formula & symmetry & system & theory & remark & formation energy [eV/atom] & experiment \\
\hline
Ca3AsBr3 & Pm-3m & - & PET-MAD-S 1.6 (machine-learned potential) & - & -2.1 & - \\
Hg2Zn2Se3Te & P-4m2 & - & r2SCAN & - & -0.5 & - \\
TiRhCu2 & P4/mmm & - & HSE06 & - & -0.3 & - \\
Ba2AgSb & Fm-3m & - & LDA & - & -0.7 & - \\
SrCdOSe & P63mc & - & r2SCAN & - & -1.9 & - \\
YHBrI & P63mc & - & vdW-DF-cx & - & -1.6 & - \\
NaLi2Sb & R3m & - & RPA@r²SCAN & doubtful: it includes the strain energy of another functional's geometry & -0.6 & - \\
Ge3Si2C & P3m1 & - & HSE06 & doubtful: it includes the strain energy of another functional's geometry & 0.4 & - \\
HfNbTi2N2 & Pm & - & PBEsol & - & -1.3 & - \\
RbCu3Se2 & P-3m1 & - & PET-OMAD-S (machine-learned potential) & - & -0.4 & - \\
Zn2CdO3 & Immm & - & PBEsol & - & -1.2 & - \\
Al5As4Sb & I-4 & - & PBEsol & - & -0.4 & - \\
AgTl4AlSe8 & P-42m & - & r2SCAN & - & -0.4 & - \\
NbW4 & I4/m & - & RPA@r²SCAN & - & 0.0 & - \\
Ba2AlIn3Se4Te4 & Pm & - & PET-MAD-S 1.6 (machine-learned potential) & - & -1.2 & - \\
Ta2NbOs3Rh6 & C2/m & - & HSE06 & - & -0.5 & - \\
YGeTe & P4/nmm & - & optB88-vdW & - & -1.0 & - \\
L12-ordered NiPt3 & - & - & PBEsol & - & -0.1 & - \\
BaSrO4 & Pmmm & 1 + 1 superlattice & r2SCAN & - & -2.0 & - \\
NbPt3 & Pm-3m & - & optPBE-vdW & - & -0.5 & - \\
TiAlC2 & P4/mmm & - & r²SCAN-L & - & -0.2 & - \\
KNbO3 & Amm2 & - & PBEsol & - & -2.6 & formation enthalpy = -1336 kJ/mol (orthorhombic perovskite, powder, 298 K, oxide melt solution calorimetry with thermochemical cycle) \\
Na2Li2TiO4 & C2/m & - & MACE-MPA-0 (machine-learned potential) & - & -2.3 & - \\
In5P3Sb2 & Imm2 & - & PET-OMAD-S (machine-learned potential) & - & -0.1 & - \\